First-principles data

| Compound | Space group | Case | Method | Volume [Å³ per atom] | experiment |
|---|---|---|---|---|---|
| Al4MgO8Zn | #8 | (001) in-plane biaxial strain of -1.5% | rigid-ion Morse (force field) | 9.5 | - |
| CeCu2GeSi | #107 | (100) in-plane biaxial strain of -1.6% | PET-OMat-S (machine-learned potential) | 16.6 | - |
| Na2NbO6Ta | #148 | under uniaxial strain of -3% in the [0001] direction | LDA | 11.3 | - |
| nickel titanate (NiTiO3) | #161 | (0001) in-plane biaxial strain of -1% | PBE | 10.1 | unstrained NiTiO3 (R-3): volume = 10.11 Å³/atom (diffraction) |
| Co | Im-3m | - | PBEsol | 10.6 | Co (Fm-3m): volume = 11.13 Å³/atom (diffraction) |
| O6Pb2RuTi | #123 | - | PBE | 12.5 | - |
| anhydrite (calcium sulfate) | - | (001) in-plane biaxial strain of -0.8% | PBEsol | 12.4 | unstrained CaSO4 (Cmcm): volume = 12.73 Å³/atom (diffraction) |
| AlGa5In2N8 | #8 | (100) in-plane biaxial strain of +1.5% | GFN1-xTB (tight binding) | 14.1 | - |